zinc-blende CdSe, uniaxial [110] strain of +0.5% | r2SCAN | calculated electronic band gap 1.12 eV [experiment: unstrained CdSe (zincblende, F-43m): band gap 1.67 eV]
NbW2S6, sheet, -1% biaxial strain in its plane | GFN1-xTB (tight binding) | calculated electronic band gap 0.00 eV
monoclinic Al2 N4 Sc1 Y1 (P2/m) | r2SCAN | calculated direct gap E_g,dir 1.124 eV
Si1 Te3 Zn1, two-dimensional crystal | LDA | lowest q = 0 optical phonon frequency ν_opt (minus sign if imaginary) 23.39 cm-1
Pb2FeNbO6 (Pmm2), spins alternating (100) planes | HSEsol | calculated electronic band gap 2.90 eV [experiment: PbFe0.5Nb0.5O3 (perovskite, Cm): band gap 2.67 eV (ceramic)]
Al3N2As (P3m1), on the lattice of Al3N2P | PBE | DOS within ~0.2 eV of E_F 0.170 states/eV per atom
trigonal S1 Se3 Ti2 (P3m1) | LDA (remark: doubtful) | DOS within ~0.2 eV of E_F 0.329 states/eV per atom
orthorhombic B4 Fe7 Ni1 (Cmm2) | revPBE (remark: doubtful: it includes the strain energy of another functional's geometry) | E_f -0.25 eV atom⁻¹
ScInSiGeO7 (P1), -1.2% biaxial strain in the (001) plane | PBE | calculated direct gap E_g,dir 3.436 eV
hcp Ag | MACE-MPA-0 (machine-learned potential) | Debye temperature from elastic constants 212.3 K [experiment: Ag (3-layer polytype, Fm-3m): Debye temperature 215 K (calorimetric, fitted where Cm = half of 3R)]
sphalerite (ZnS) | GW (G0W0 from LDA) | calculated direct gap E_g,dir 3.349 eV [experiment: band gap 3.84 eV (β, zincblende)]
orthorhombic Si5 Sn1 (Amm2) | PET-MAD-S 1.6 (machine-learned potential) | E_f 0.10 eV atom⁻¹